Ti10TaNb in C2/m, +1.2% biaxial strain in the (001) plane
functional: DFT-PBEsol
D(E) averaged from about 0.4 eV below to about 0.4 eV above E$_F$: 1.553 states/eV per atom
elastic strain energy: 0.883 meV atom⁻¹
avg. in-plane stress (+ = tension): 0.553 GPa

monoclinic NiK$_4$O$_4$ in C2/m, #12, NSP calculation
functional: optB88-vdW
D(E) averaged from about 0.4 eV below to about 0.4 eV above E$_F$: 1.199 states/eV per atom

trigonal InAu$_2$PdCo in P3m1, #156, +2% strain applied along the [0001] axis
functional: vdW-DF-C09
D(E) averaged from about 0.4 eV below to about 0.4 eV above E$_F$: 1.007 states/eV per atom
maximum local spin moment: 1.843 Bohr magnetons

orthorhombic Cu$_2$La$_2$O$_5$ in Pbam, #55, (001)-plane biaxial strain: -1.2%
functional: DFT (LDA)
D(E) averaged from about 0.4 eV below to about 0.4 eV above E$_F$: 0.241 states/eV per atom

orthorhombic Pb$_4$Mn in Fmmm, #69, (001)-plane biaxial strain: -2%
functional: DFT-r2SCAN
remark: not the ground state; doubtful: the average over energy may be far from the value at the Fermi level itself, and can even change the other way
D(E) averaged from about 0.4 eV below to about 0.4 eV above E$_F$: 0.572 states/eV per atom

orthorhombic PtRu in Pmma, #51
functional: MVS
D(E) averaged from about 0.4 eV below to about 0.4 eV above E$_F$: 1.434 states/eV per atom

tetragonal GaAlAu$_{10}$Sr$_2$ in P$\bar{4}$m2, #115
functional: DFT-r2SCAN
D(E) averaged from about 0.4 eV below to about 0.4 eV above E$_F$: 0.313 states/eV per atom

monoclinic Nb$_2$La$_5$O$_{12}$ in C2/m, #12, +2.25% axial strain along [100] at fixed cross-section
functional: DFT-HSE06
D(E) averaged from about 0.4 eV below to about 0.4 eV above E$_F$: 0.077 states/eV per atom

trigonal AgCu$_3$Pt$_4$Sb$_8$ in P$\bar{3}$m1, #164
functional: vdW-DF2
D(E) averaged from about 0.4 eV below to about 0.4 eV above E$_F$: 0.382 states/eV per atom

tetragonal FeO in I4/mmm, #139
functional: rMS-RPBEl
remark: not the ground state
D(E) averaged from about 0.4 eV below to about 0.4 eV above E$_F$: 1.165 states/eV per atom
maximum local spin moment: 3.626 Bohr magnetons
observed: FeO (Fm-3m): ordered moment = 4.03 μB (for Fe, for the composition Fe₀.₉₉O, at 8 K, by neutron diffraction, on a powder)

orthorhombic PbSi$_6$C$_3$Ge$_4$ in Imm2, #44
functional: DFT (LDA)
D(E) averaged from about 0.4 eV below to about 0.4 eV above E$_F$: 0.201 states/eV per atom

orthorhombic InCa$_2$ in Pnma, #62, (001)-plane biaxial strain: +2%
functional: DFT-r2SCAN
D(E) averaged from about 0.4 eV below to about 0.4 eV above E$_F$: 0.740 states/eV per atom
elastic strain energy: 4.427 meV atom⁻¹
avg. in-plane stress (+ = tension): 1.145 GPa

Hf5S2Se6Te2 in P3m1, -1.2% biaxial strain in the (0001) plane
functional: r²SCAN+D3(BJ)
D(E) averaged from about 0.4 eV below to about 0.4 eV above E$_F$: 0.184 states/eV per atom
elastic strain energy: 3.441 meV atom⁻¹
avg. in-plane stress (+ = tension): -1.761 GPa

Ta3Ge in I-4
functional: DFT-r2SCAN
D(E) averaged from about 0.4 eV below to about 0.4 eV above E$_F$: 0.598 states/eV per atom

tetragonal PbMg$_2$SrGe in I4mm, #107
functional: vdW-DF2
remark: doubtful: the average over energy may be far from the value at the Fermi level itself, and can even change the other way
D(E) averaged from about 0.4 eV below to about 0.4 eV above E$_F$: 0.357 states/eV per atom

tetragonal AgY$_2$Mg in P4mm, #99
functional: DFT-r2SCAN
D(E) averaged from about 0.4 eV below to about 0.4 eV above E$_F$: 0.992 states/eV per atom

Pd3Ni3Ag2AuSn6 in R3, -1% biaxial strain in the (10-10) plane
functional: optPBE-vdW
D(E) averaged from about 0.4 eV below to about 0.4 eV above E$_F$: 0.367 states/eV per atom

tetragonal GaMoNb$_4$ in P4/mcc, #124, cell parameters taken from Hf$_4$MoGa
functional: vdW-DF-cx
D(E) averaged from about 0.4 eV below to about 0.4 eV above E$_F$: 1.246 states/eV per atom

trigonal Pt$_7$Cu$_5$ in P3m1, #156
functional: DFT-PBEsol
D(E) averaged from about 0.4 eV below to about 0.4 eV above E$_F$: 0.806 states/eV per atom

monoclinic ZrTi$_3$S$_3$Se$_5$ in Cm, #8, under an applied pressure of 4 GPa
functional: OFR2
remark: doubtful: the average over energy may be far from the value at the Fermi level itself, and can even change the other way
D(E) averaged from about 0.4 eV below to about 0.4 eV above E$_F$: 0.277 states/eV per atom

orthorhombic GeSi$_5$C$_5$Sn in Pmm2, #25
functional: DFT-PBEsol
D(E) averaged from about 0.4 eV below to about 0.4 eV above E$_F$: 0.128 states/eV per atom

monoclinic InAuCoSb in Pm, #6, Pm atomic arrangement with 50% mixed pairs
functional: DFT-r2SCAN
D(E) averaged from about 0.4 eV below to about 0.4 eV above E$_F$: 0.577 states/eV per atom
ΔE vs. Pmn21 order: 0.003 meV atom⁻¹

tetragonal CuRh$_5$Mn$_2$ in I4/mmm, #139, under an applied pressure of 12 GPa
functional: DFT-PBEsol
remark: not the ground state
D(E) averaged from about 0.4 eV below to about 0.4 eV above E$_F$: 1.191 states/eV per atom
maximum local spin moment: 2.741 Bohr magnetons

tetragonal Ir$_2$FeIn in P4/mmm, #123, P4/mmm atomic arrangement with 33% mixed pairs
functional: DFT-PBEsol
D(E) averaged from about 0.4 eV below to about 0.4 eV above E$_F$: 0.937 states/eV per atom
spin polarization ratio near the Fermi energy: 2.88 %
maximum local spin moment: 2.528 Bohr magnetons
ΔE vs. Fm$\bar{3}$m order: -75.09 meV atom⁻¹